PBE+D3 predicts that Mg₂Na₂GeSe in Pmm2, #25 (remark: doubtful: it includes the strain energy of another functional's geometry) has an enthalpy of formation of -0.5 eV/atom.
DFT (r2SCAN) gives Sn₂AuSb₂ in C222, #21 (-2.25% uniaxial deformation along [100]) a density of states within about 0.2 eV of the Fermi energy of 0.436 states/eV per atom.
PET-OMAD-S (machine-learned potential) predicts that antifluorite K2O in Fm-3m (-0.8% uniaxial strain along [111]) (remark: without LO-TO splitting) has a highest-frequency Γ mode without LO–TO splitting of 204 cm^-1.
LDA (VWN) gives Sc₂Ge₂Te₅ in P-3m1, #164 ((0001) plane strained biaxially by +1.6%, remaining dimensions unchanged) a computed E_g^dir of 0.823 eV.
AM05 predicts that PbTlI₂Br in P2₁/m, #11 (remark: doubtful: it includes the strain energy of another functional's geometry) has an E − E(Pmmm) of -42.85 meV/atom.
DFT (PBE) predicts that Ti₃WO₈ in C2/m, #12 has a total magnetic moment per atom of 0.1 Bohr magnetons per atom.
PBE+D3(BJ) gives NiNbS4 in P-6m2 (+2.4% biaxial strain in the (0001) plane) a density of states within about 0.2 eV of the Fermi energy of 0.537 states/eV per atom, an energy relative to the unstrained structure of 12.51 meV/atom and a mean in-plane stress (negative in compression) of 4.805 GPa.
DFT (PBE) gives rock-salt indium phosphide in Fm-3m, #225 a density of states within about 0.2 eV of the Fermi energy of 0.554 states/eV per atom, a shear modulus (VRH average) of 35.33 GPa, a Young's modulus (Voigt–Reuss–Hill average) of 91.40 GPa, a C11 of 142.2 GPa, a C12 of 39.61 GPa and a C44 of 27.40 GPa. Experiment gives InP (F-43m) a shear modulus of 34.3 GPa (isotropic average of measured elastic constants) and a Young's modulus of 86 GPa.